Computed values

NbTaAl (Imma, #74) was studied in LDA, where its atomic volume equals 17.0 A^3/atom.

Within SevenNet-l3i5+D3(BJ) (machine-learned potential), AuNbF6 (Fm-3m, #225) is found to have an atomic volume of 21.3 A^3/atom.

Within LDA, indium monosulfide (R-3m, #166) (-2% biaxial strain in the (0001) plane) is found to have an atomic volume of 24.6 A^3/atom. As measured, unstrained InS (Pnnm) has a volume of 23.29 Å³/atom (diffraction).

TiAg2 (Cmcm) was studied in PBEsol (remark: not the ground state), where its atomic volume equals 16.3 A^3/atom.

HfPdAgAl (F-43m, #216) (at 20 GPa) was studied in GAM, where its atomic volume equals 15.5 A^3/atom.

Within LDA, MgAg2SiS4 (I-42m) is found to have an atomic volume of 20.5 A^3/atom.

Within PBEsol, NbCoAg (P63/mmc) is found to have an atomic volume of 14.7 A^3/atom.

Within PBEsol, Hf2Sb (Fmmm, #69) is found to have an atomic volume of 21.4 A^3/atom.

Within r2SCAN+D3(BJ), Sb2SnSe5 (P1, #1) (-0.8% biaxial strain in the (001) plane) is found to have an atomic volume of 33.1 A^3/atom.

double perovskite strontium aluminum tantalate (at 5 GPa) was studied in HSE06, where its atomic volume equals 11.5 A^3/atom.

titanium arsenide (P6_3/mmc, #194) (+1.5% uniaxial strain along [11-20]) was studied in SevenNet-l3i5 (machine-learned potential), where its atomic volume equals 17.5 A^3/atom.

Within r2SCAN, CdHg2In3Sb3S3 (Cm, #8) is found to have an atomic volume of 30.8 A^3/atom.

Within PET-MAD-S 1.6 (machine-learned potential), calcite-type zinc carbonate is found to have an atomic volume of 9.3 A^3/atom. In experiments on it, the volume is 9.39 Å³/atom (diffraction).

Within r2SCAN, Zr3BN (R-3, #148) is found to have an atomic volume of 15.7 A^3/atom.

Within r2SCAN, MgBe2P2 (P-3m1) is found to have an atomic volume of 14.2 A^3/atom.

TiP2S6 (R3) was studied in HSE06+D3, where its atomic volume equals 22.6 A^3/atom. Measurements on TiP2S6 (Fdd2) find a volume of 24.13 Å³/atom (diffraction).

Within rVV10, VN2F4 (P-1, #2) (remark: doubtful) is found to have an atomic volume of 15.3 A^3/atom.

BaAuCu (P-6m2, #187) was studied in r2SCAN, where its atomic volume equals 26.4 A^3/atom.

As4SiS8 (F-43m) (at 2 GPa) was studied in PET-MAD-S 1.6 (machine-learned potential), where its atomic volume equals 21.4 A^3/atom.

Within SevenNet-l3i5 (machine-learned potential), La2Rh4CoNiB2 (I4/mmm, #139) is found to have an atomic volume of 15.1 A^3/atom.

Within HSE06, zinc(II) oxide (P6_3mc, #186) (+0.5% biaxial strain in the (11-20) plane) is found to have an atomic volume of 12.0 A^3/atom.

Within BEEF-vdW, Sn2Ge3S2Te3 (Cm, #8) (remark: doubtful: it relaxed to a cell whose proportions differ from the given one's by over 8%) is found to have an atomic volume of 29.2 A^3/atom.

Cd4SnSe5 (I4/mmm) was studied in PBEsol, where its atomic volume equals 23.0 A^3/atom.

Within r2SCAN, Mo2RuIr5Al4 (I4/mmm, #139) (+0.8% uniaxial strain along [100]) is found to have an atomic volume of 13.8 A^3/atom.

Mg4PdTl (I422) was studied in HSE06, where its atomic volume equals 21.3 A^3/atom.

Within CHGNet 0.3.0 (machine-learned potential), Sc2Co (I4/mcm, #140) is found to have an atomic volume of 18.6 A^3/atom. Experiment gives Sc2Co (I4/mcm) a volume of 19.04 Å³/atom (diffraction).

VCo2Zn (P4/mmm, #123) was studied in PBEsol, where its atomic volume equals 11.3 A^3/atom.

Within vdW-DF3-opt1, MgScNO (P4/mmm, #123) is found to have an atomic volume of 10.5 A^3/atom.

Within r2SCAN, Sr2NiCu (R3m, #160) is found to have an atomic volume of 29.9 A^3/atom.

Within PET-OMAD-S (machine-learned potential), CaZn2AlGa (F222, #22) is found to have an atomic volume of 18.4 A^3/atom.

Within r2SCAN, HfTi4VN6 (P3m1, #156) is found to have an atomic volume of 9.7 A^3/atom.

YInCO (R-3m, #166) was studied in PBEsol, where its atomic volume equals 15.3 A^3/atom.